formula	symmetry	system	method	remark	result	experimental value
La₃P₂S(112̄0) surface	#164	6.3 Å thin film	r2SCAN	-	⟨d_NN⟩ 2.911 Å; height difference between the highest and lowest nuclei in the film 4.198 Å; smallest interatomic separation 2.885 Å	-
Ga₇AlTe₄Se₄	#156	point defect Se_Ga× (site 6 of 7), 48-atom cell, μ_i = μ_i(pure element)	HSE06+D3(BJ)	doubtful: it includes the strain energy of another functional's geometry	E_form 2.56 eV	-
HfNb₅B₄	#83	-	HSE06	-	mean atomic volume 12.8 Å³/atom	-
rhombohedral BaBiO₃	#148	-	rMS-RPBEl	-	mean atomic volume 17.1 Å³/atom	volume 16.58 Å³/atom (diffraction)
NiZnAl4	I41/amd	-	HSE06	doubtful: it includes the strain energy of another functional's geometry	heat of formation -0.25 eV atom⁻¹	-
TlHgInCl6	P312	-	r2SCAN	-	mean atomic volume 30.8 Å³/atom	-
Nb2CrFeRu2	C2/m	-	PBEsol	-	DOS near E_F (about ±0.4 eV) 1.113 states/eV per atom; spin polarisation in the vicinity of the Fermi level -6.82 %; largest local magnetic moment (spin contribution) 1.310 μ_B; mixing energy relative to Nb₂CrFe₃ and Nb₂CrRu₃ in the R3̄m structure -4.686 meV/atom	-
CrPS₃Te	-	point defect Co_Cr in a sheet, sublattice concentration 1/6	r2SCAN	-	ionisation energy 5.97 eV	-
ZrNbNO₃	#4	point defect Hf_Zr, sublattice concentration 1/4	HSE06	-	unit cell dimension a 5.059 Å; unit-cell parameter b 5.086 Å; length of lattice vector c 5.282 Å; doped-site bond distance d_avg, averaged over the 7 nearest neighbours 2.158 Å; atomic volume change ΔΩ/Ω_0 -0.152 %	-
Hg₃Zn₅SSe₇	#6	-	r2SCAN	-	unit cell dimension a 8.250 Å; unit-cell parameter b 4.101 Å; length of lattice vector c 12.36 Å	-
MgCu₅	#12	-	SG4	doubtful: it includes the strain energy of another functional's geometry	heat of formation -0.01 eV atom⁻¹	-
Ca₂Pd₂Ag(100) surface	#71	6.7 Å thin film	HSE12s+SOC	-	WF 3.37 eV	-